Compound & Symmetry & Theory & Remark & Result & measured \\
\hline
zircon-type yttrium orthovanadate & - & B3LYP & the highest polar mode's & TO phonon frequency at Γ 808 1/cm & - \\
huntite-type gadolinium iron borate & - & DFT-HSE06 & - & theoretical lowest direct bandgap 3.77 eV & - \\
hexagonal Pd$_{2}$Ge & - & OFR2 & - & lattice parameter a 6.650 Å; cell length c 3.480 Å & a = 6.712, c = 3.408 Å (Fe2P type) \\
tetragonal barium carbide & - & BLYP & - & formation enthalpy -0.15 eV per atom & formation enthalpy -17.7 kcal/mol (298 K) \\
B2 rhodium aluminide & Pm-3m & RPBE & - & lattice parameter a 3.020 Å & a = 2.98 Å (CsCl type) \\
HoRh$_{2}$ & Fd-3m & vdW-DF-cx & - & lattice parameter a 7.423 Å & a = 7.426 Å (C15 Cu2Mg type) \\
KNb$_{3}$O$_{8}$ (potassium triniobate) & Cmcm & BEEF-vdW & - & lattice parameter a 3.819 Å; lattice constant b 21.770 Å; cell length c 9.125 Å & a = 3.799, b = 21.16, c = 8.903 Å (diffraction, on the paper's own axes) \\
Na (sodium) & Im-3m & r²SCAN+D4 & - & bulk elastic modulus 8 GPa & bulk modulus 6.42 GPa \\
ZrPd & Cmcm & PET-MAD (a learned potential that was trained on r²SCAN), at its own relaxed structure and not DFT's & - & volume 19.1 Å^3/atom & - \\
antifluorite potassium selenide & - & HSE06+D3 & - & lattice parameter a 7.506 Å & a = 7.68 Å (fluorite, X-ray diffraction) \\
NbI$_{5}$ (niobium pentaiodide) & P-1 & r²SCANh & - & theoretical lowest direct bandgap 1.66 eV & - \\
monoclinic zirconia & P2$_{1}$/c & r²SCANh & - & bulk elastic modulus 194 GPa & bulk modulus 210 GPa (ZrO2 type, 7-coordinated) \\
Rh2O3 & R-3c & DFT-r2SCAN & - & cohesive energy 4.77 eV per atom & - \\
BaHgS2 & Pmc21 & HSE06, corrected for spin-orbit coupling & - & theoretical bandgap energy 1.99 eV & - \\
LiGaO2 & Pna21 & revPBE & - & high-frequency dielectric constant ε$_{∞}$ 3.30 & electronic permittivity 3.03 (along a, by spectroscopic ellipsometry) \\
NiO & Fm-3m & PBE0 & - & formation enthalpy -1.50 eV per atom & formation enthalpy -244 kJ/mol (298 K) \\
PrLuSe$_{3}$ & Cmcm & r²SCAN0 & - & volume 26.3 Å^3/atom & volume 25.67 Å³/atom (193 K, diffraction) \\
LiLuF4 & I41/a & B3LYP & - & formation enthalpy -4.04 eV per atom & - \\
LiSrBO3 & P21/c & r²SCAN+D3 & - & volume 11.4 Å^3/atom & volume 11.64 Å³/atom (diffraction) \\
zincochromite (zinc chromite) & - & PBE+U & the highest polar mode's & TO phonon frequency at Γ 573 1/cm & - \\
BaPd(IO3)4 & P1 & DFT-r2SCAN & - & volume 16.9 Å^3/atom & volume 16.60 Å³/atom (293 K, diffraction) \\
rock-salt europium selenide & Fm-3m & BLYP & - & formation enthalpy -2.09 eV per atom & formation enthalpy -450.4 kJ/mol (298.15 K, derived from mean atomisation enthalpy, Knudsen effusion mass spectrometry) \\
delta-niobium nitride & - & vdW-DF2 & - & bulk elastic modulus 260 GPa & bulk modulus 348 GPa \\
wurtzite copper hydride & - & DFT-r2SCAN & - & single-crystal elastic constant C66 36.6 GPa & - \\